Simulation summary

With HSE06@PBE, we obtain for CdCl2 (Pnnm) a computed band gap of 4.0 eV. Measurements on CdCl2 (R-3m) find a band gap of 6.4 eV (single crystal, near-normal-incidence reflectance).
Calculations on AgAl (P6_3/mmc, #194) with PET-OMAD-S (machine-learned potential) yield an energy of formation of -0.1 eV/atom.